Calculated properties

C<sub>30</sub>H<sub>16</sub>N<sub>9</sub> (P-1, #2), at 1 gigapascals | HSE06+D3(BJ) | average volume per atom 10.5 A^3/atom; vs measured: C30H16N9 (P-1) at ambient pressure: volume = 11.43 Å³/atom (100 K, diffraction)
HgCoC<sub>4</sub>N<sub>4</sub>Se<sub>4</sub> (I-4, #82), (001) plane strained biaxially by +1.6% | HSE06 | average volume per atom 24.9 A^3/atom; vs measured: unstrained HgCoC4N4Se4 (I-4): volume = 21.00 Å³/atom (213 K, diffraction)
Ga2Al2PAs3 (P3m1), +2% uniaxial strain along [0001] | LC-ωPBE | average volume per atom 21.6 A^3/atom
NbMo (C2/m) | r²SCAN+SOC | average volume per atom 16.7 A^3/atom
Sr<sub>3</sub>PbH<sub>2</sub> (Cmcm, #63) | r²SCAN | average volume per atom 27.5 A^3/atom
La<sub>5</sub>As<sub>4</sub>Sb (I4/mmm, #139), (001) plane strained biaxially by +1.5% | r²SCAN | average volume per atom 31.7 A^3/atom
YRu2Zn3 (P6/mmm) | PET-OMat-S (machine-learned potential) | average volume per atom 16.9 A^3/atom
Hf<sub>2</sub>SnS<sub>2</sub>Se<sub>4</sub> (P3m1, #156), at 3 gigapascals | PET-OMat-S+D3(BJ) (machine-learned potential) | average volume per atom 22.2 A^3/atom
Ag<sub>2</sub>CdSnTeS<sub>2</sub>Se (Cm, #8), -1.2% [010] uniaxial strain | PBEsol | average volume per atom 26.5 A^3/atom
Ti<sub>3</sub>Co<sub>5</sub>Al<sub>4</sub> (Pmm2, #25) | PBEsol | average volume per atom 12.7 A^3/atom
BaSbTe<sub>2</sub>F (P4/mmm, #123) | PET-MAD-S 1.6 (machine-learned potential) | average volume per atom 31.4 A^3/atom
HfZnMn (I4mm, #107) | PET-OMat-S (machine-learned potential) | average volume per atom 16.2 A^3/atom
GeC<sub>2</sub>N<sub>4</sub> (Pn-3m, #224) | HSE06 | average volume per atom 22.9 A^3/atom
MgIn2Se4 (P-42m) | HSE06 | average volume per atom 28.8 A^3/atom
Ag2CeN2 (P-3m1), -2.4% biaxial strain in the (0001) plane | r²SCAN-L | average volume per atom 15.2 A^3/atom
CH<sub>3</sub>SiNO (Pnma, #62), (001) plane strained biaxially by +1% | rVV10 | average volume per atom 12.3 A^3/atom
Ge4Si7C (P3m1), -0.75% biaxial strain in the (0001) plane | HISS | average volume per atom 18.8 A^3/atom
MoAl<sub>5</sub> (R32, #155) | LDA | average volume per atom 14.9 A^3/atom; vs measured: MoAl5 (R-3c): volume = 15.47 Å³/atom (diffraction)
YSb<sub>2</sub> (P4/nmm, #129) | r²SCAN | average volume per atom 27.7 A^3/atom
BaFePtP<sub>2</sub> (F222, #22), -4.5% [110] uniaxial strain | HSE06 (remark: doubtful: it relaxed to a cell whose proportions differ from the given one's by over 8%) | average volume per atom 20.2 A^3/atom
SO<sub>2</sub>Cl<sub>2</sub> (Fdd2, #43), at 4 gigapascals | HSE06+D3 | average volume per atom 17.7 A^3/atom
r-TiAl<sub>2</sub> | SevenNet-l3i5 (machine-learned potential) | average volume per atom 15.9 A^3/atom; vs measured: TiAl2 (Cmmm): volume = 16.09 Å³/atom (diffraction)
Cs<sub>2</sub>PbHgCl<sub>6</sub> (Fm-3m, #225) | PET-MAD-S 1.6+D3(BJ) (machine-learned potential) | average volume per atom 32.5 A^3/atom
X2-Sc<sub>2</sub>SiO<sub>5</sub> | rigid-ion Morse (force field) | average volume per atom 12.1 A^3/atom